{"compound": "FePd2", "space_group": "Pnma", "method": "DFT-LDA", "total magnetic moment per atom [μB per atom]": 1.2}
{"compound": "NiZn3Mn8O16", "space_group": "P-4m2", "method": "PBE+U", "total magnetic moment per atom [μB per atom]": 0.1}
{"compound": "UPSe", "space_group": "P4/nmm", "system": "uniaxial [001] strain of +0.8%", "method": "rMS-RPBEl", "total magnetic moment per atom [μB per atom]": 0.7, "measured": "unstrained UPSe (I4/mmm): saturation moment per atom = 0.3433 μB (5 K, spontaneous moment from easy-axis magnetisation)"}
{"compound": "Pt4NiCu5", "space_group": "C2/m", "method": "BEEF-vdW", "total magnetic moment per atom [μB per atom]": 0.1}
{"compound": "Mn5CuGe2", "space_group": "Amm2", "system": "uniaxial [010] strain of -1%", "method": "DFT (PBEsol)", "total magnetic moment per atom [μB per atom]": 1.0}
{"compound": "ScMn2P2", "space_group": "I4/mmm", "method": "LDA (VWN)", "total magnetic moment per atom [μB per atom]": 0.2}
{"compound": "MnCo2Pb", "space_group": "Fm-3m", "method": "DFT-LDA", "total magnetic moment per atom [μB per atom]": 1.3}
{"compound": "Ti5VAg8", "space_group": "Cmmm", "system": "(001)-plane biaxial strain: -1.2%", "method": "DFT (PBEsol)", "remark": "not the ground state", "total magnetic moment per atom [μB per atom]": 0.1}
{"compound": "CsMnCoCl6", "space_group": "P312", "method": "DFT (PBEsol)", "total magnetic moment per atom [μB per atom]": 0.6}
{"compound": "TiMnIrNi", "space_group": "P42/mmc", "system": "using the TiMnIrRu cell parameters", "method": "r2SCAN+rVV10", "total magnetic moment per atom [μB per atom]": 1.0}
{"compound": "CaMn2O5", "space_group": "Pmmn", "method": "PBEsol+U", "total magnetic moment per atom [μB per atom]": 0.0}
{"compound": "Co5Ge3", "space_group": "Cmmm", "system": "(010)-plane biaxial strain: -1.2%", "method": "DFT (PBEsol)", "total magnetic moment per atom [μB per atom]": 0.1}